First-principles data

1. MnGa2S4 [I-4], spins ferromagnetic: PBEsol cell volume per atom 21.2 A^3/atom [experimental value: MnGa2S4 (C2/c): volume = 20.77 Å³/atom (diffraction)]
2. Na<sub>2</sub>HCl [R-3m, no. 166], (0001) in-plane biaxial strain of -0.8%: MACE-MPA-0 (machine-learned potential) cell volume per atom 18.2 A^3/atom
3. ordered Hf<sub>0.25</sub>Zr<sub>0.25</sub>Ti<sub>0.5</sub>Si [Pmmm, no. 47], P = 5 GPa: PBEsol cell volume per atom 15.2 A^3/atom
4. ordered W<sub>0.75</sub>Mo<sub>0.25</sub>O<sub>3</sub> [Pmmm, no. 47], -0.5% [100] uniaxial strain: PBE cell volume per atom 13.9 A^3/atom
5. cubic perovskite RbMgF<sub>3</sub> [Pm-3m, no. 221]: SevenNet-0 (machine-learned potential) cell volume per atom 14.1 A^3/atom
6. ZrNbN<sub>2</sub> (zirconium niobium nitride) [P4/mmm, no. 123], (001) in-plane biaxial strain of -3%: revPBE cell volume per atom 11.0 A^3/atom
7. ordered InP<sub>0.5</sub>As<sub>0.25</sub>Sb<sub>0.25</sub> [Pm, no. 6]: PET-OMat-S (machine-learned potential) cell volume per atom 29.7 A^3/atom
8. ordered PtGe<sub>0.5</sub>Si<sub>0.5</sub> [P2<sub>1</sub>/m, no. 11]: PBE cell volume per atom 16.2 A^3/atom
9. InGa2P3 [R3], at 1.5 GPa: GFN1-xTB (tight binding) cell volume per atom 23.0 A^3/atom
10. YSc<sub>2</sub>AlN<sub>4</sub> (yttrium scandium aluminum nitride) [C2, no. 5]: PET-MAD-S 1.6 (machine-learned potential) cell volume per atom 11.5 A^3/atom
11. ordered NbMoS<sub>0.5</sub>Se<sub>3.5</sub> [P3m1, no. 156], +1.6% [1-100] uniaxial strain: PBE+D3(BJ) cell volume per atom 20.3 A^3/atom
12. NaLiNbO<sub>2</sub> (sodium lithium niobium oxide) [Cm, no. 8]: PBE cell volume per atom 12.9 A^3/atom